Simulation summary

Ca$_4$SbAs (P4/mmm, no. 123); r²SCAN; formation energy -1.02 eV atom⁻¹
TaZr$_3$Ga$_2$ (Fmm2, no. 42); MACE-MPA-0 (machine-learned potential); bulk modulus K 107 GPa
greenockite (CdS), -0.5% uniaxial strain along [1-100]; HSE06; calculated direct band gap 1.970 eV [measured: unstrained CdS (P63mc): band gap 2.4 eV (bulk)]
YTiGe (P4/nmm); HISS; N(E) within ~0.2 eV of E$_F$ 0.702 states/eV per atom
V$_4$GePN$_2$ (P-6m2, no. 187); r²SCAN; formation energy -0.90 eV atom⁻¹
hexagonal-diamond Ge (P63/mmc), -1.2% biaxial strain in the (11-20) plane; AM05 (remark: without LO-TO splitting); highest Γ-point phonon frequency 292 cm^-1 [measured: unstrained Ge (4-layer polytype, P63/mmc): highest zone-centre phonon 299 cm⁻¹ (powder, Raman)]
Ti$_2$RhPtPb$_2$ (P-6m2, no. 187); HSE06; formation energy -0.40 eV atom⁻¹
NbZrTa2Ge2 (I4mm); PBEsol; volume per atom 17.6 A^3/atom
Cs2Cd2SnTe4 (C2/m), -1% uniaxial strain along [100]; HSE06; calculated band-gap energy 1.56 eV
Ge$_3$Si$_7$ (R3m, no. 160); PBEsol (remark: without LO-TO splitting); highest Γ-point phonon frequency 490 cm^-1 [measured: Ge3Si7 (alloy, Fd-3m): highest zone-centre phonon 499 cm⁻¹ (film, Raman)]
Al$_3$GaN$_2$As$_2$ (Cmm2, no. 35); HISS; volume per atom 15.6 A^3/atom
Ta$_2$SiGe (Cmmm, no. 65); r²SCAN-L; volume per atom 16.3 A^3/atom